DFT results

| compound | symmetry | case | functional | volume [Å³/atom] | experiment |
|---|---|---|---|---|---|
| In2GeTe4 | I4 | - | r2SCAN+rVV10 | 33.4 | - |
| Bi1 Sb1 | Pmma | - | r2SCAN+D4 | 33.6 | - |
| Hf1 Rh1 | Cmcm | no spin | r2SCAN | 17.5 | Hf1 Rh1 (Pm-3m): volume = 16.80 Å³/atom (diffraction) |
| Ag1 Ga2 Pd1 | P2$_1$ | - | r2SCAN | 15.8 | - |